DFT results

compound  symmetry  lab value  theory  V/N [Å^3/atom]
cubic PbFCl  F-43m  PbFCl (P4/nmm): volume 20.32 Å³/atom (diffraction)  DFT-PBE  24